MS-PBEl predicts that tetragonal SrAg₂Al₂ in I4/mmm has an electronic density of states near the Fermi level (within about 0.2 eV) of 0.456 states/eV per atom.

PBE0 gives PbCd5Te3S3 in P1 (remark: doubtful: it includes the strain energy of another functional's geometry) a formation energy referenced to the R3 phases of PbCd₅S₆ and PbCd₅Te₆ of -1.171 meV per atom.

HSEsol predicts that orthorhombic TaAl₂ in Cmcm has a calculated energy gap of 0.00 eV.

GGA-PBEsol predicts that rhombohedral TlInCl₃ in R3 (+0.75% biaxial strain parallel to (0001)) has a relative change in the (0001) interplanar spacing of -1.537 %.

DFT-LDA predicts that orthorhombic Pt₃Ge₂ in Cmcm has an electronic density of states near the Fermi level (within about 0.4 eV) of 0.393 states/eV per atom.

r²SCAN gives trigonal In₂Al₄P₅As in P3m1 (remark: without LO-TO splitting) an ω_max(Γ) of 470 cm⁻¹.

r²SCAN gives orthorhombic Mo₂RhCu in Pmmm (constrained to the Mo₂RhPt lattice) an EPC constant λ of 0.765 and a 300 K electron mean free path of 4.939 nm.

DFT-LDA gives orthorhombic La₂ZnCu in Amm2 a formation energy per atom of -0.15 eV atom⁻¹.

As measured, unstrained BeTe (F-43m) has an electronic permittivity of 6.9 and a refractive index of 2.65 (at 589 nm). r2SCAN+D4 predicts that BeTe in P42/mnm (+2% uniaxial strain along [110]) has a lowest optical phonon frequency at Γ (imaginary shown as negative) of 24.54 cm⁻¹, a mean electronic dielectric constant ε_∞ of 6.545 and a mean long-wavelength refractive index of 2.558.

GGA-PBEsol predicts that ZnAlAsS in R3m (-1.2% biaxial strain in the (0001) plane) has a total energy per atom referenced to zero strain of 3.319 meV per atom and a mean biaxial stress (tension positive) of -1.908 GPa.

PET-MAD-S 1.6 (machine-learned potential) predicts that orthorhombic Nb₃WCN₂ in Imm2 has a bulk elastic modulus of 270 GPa.

GGA-PBEsol gives monoclinic ordered Cd₀.₅Hg₀.₂₅Zn₀.₂₅Se in Cm (remark: without LO-TO splitting) an ω_max(Γ) of 208 cm⁻¹.

HSE predicts that Zr2TaNbO8F2 in P2 (+2.25% biaxial strain in the (001) plane, other dimensions held) has an average nearest-neighbor distance of 1.953 Å, a distance from zirconium to the closest atom in its first coordination shell of 2.036 Å and a longest Zr–X distance (X = first-shell neighbor) of 2.424 Å.

GLLB-SC predicts that chalcopyrite-type LiPN₂ has an average electron effective mass of 0.49 m_0.

r²SCAN gives VRuCuAu in Pmmm (remark: doubtful) an electronic density of states near the Fermi level (within about 0.2 eV) of 0.415 states/eV per atom, an average Fermi velocity of 3.322 10⁵ m/s, a spin polarisation of the electronic states near the Fermi level of 73.23 % and a highest spin moment of any atom of 1.528 μ_B.

HSE predicts that KRhSe2 in R3m (+1.5% biaxial strain in the (0001) plane) has a calculated energy gap of 1.68 eV.